DFT results

rock-salt TeY [Fm3̄m, cubic] | revPBE | near-Fermi-level density of states (DOS, window half-width ≈ 0.2 eV) 0.617 states/eV per atom | average vF 7.467 10⁵ m/s | total energy with respect to the P6̄m2 structure -8.01 meV/atom
Ba₂O₆PbRu [P4/mmm, tetragonal], +2.4% uniaxial deformation along [100] | SevenNet-0 (machine-learned potential) | mean atomic volume 15 A^3/atom
polar orthorhombic HfO₂ [Pca2₁, orthorhombic], -1.6% uniaxial deformation along [010] | HSE06@PBE | computed smallest valence-to-conduction band gap at the same k-point 6.532 eV [experiment: unstrained HfO2 (monoclinic, P21/c): smallest direct gap = 5.61 eV (powder, 300 K, diffuse reflectance)]
As₃BiSe₂Te₄ [Imm2, orthorhombic] | DFT (r2SCAN) | mean atomic volume 27 A^3/atom
InLiO [P4/mmm, tetragonal], biaxially strained by +1.6% in the (110) plane | DFT-LDA | a 2.930 Å | cell parameter along the c axis 4.494 Å | D_calc 5.932 g/cm³ | mean nearest-neighbour (NN) spacing 2.108 Å | shortest center-to-vertex distance in the Li coordination polyhedron 2.038 Å | d_max from Li to its first coordination shell 2.106 Å
AuGeMnNi [F4̄3m, cubic] | MACE-MPA-0 (machine-learned potential) | lowest zone-center optical phonon frequency (negative if imaginary) 92.82 1/cm
Al₂CO [Ima2, orthorhombic] | SevenNet-l3i5+D3(BJ) (machine-learned potential) | mean atomic volume 11 A^3/atom
Mn₆PdRu [P6̄m2, hexagonal], biaxially strained by -0.75% in the (0001) plane | DFT-LDA | near-Fermi-level density of states (DOS, window half-width ≈ 0.2 eV) 1.084 states/eV per atom
PdTe2, sheet | MACE-MPA-0 (machine-learned potential) | average in-plane Young's modulus of the sheet 34.21 N/m
SSeTi, 2D form, at the lattice parameters of SnSSe | DFT (PBE) | CBM depth below vacuum 5.4 eV
Ag₂O₄TiZn [P3̄m1, trigonal] | DFT (PBEsol) | near-Fermi-level density of states (DOS, window half-width ≈ 0.2 eV) 0.702 states/eV per atom | spin polarisation of the electronic states near the Fermi level 28.41 % | maximum site-projected spin moment 0.424 μB
ordered Sn₀.₅Ge₀.₅ [Cm, monoclinic], biaxially strained by -0.5% in the (001) plane | PET-OMat-S (machine-learned potential) | mean atomic volume 24 A^3/atom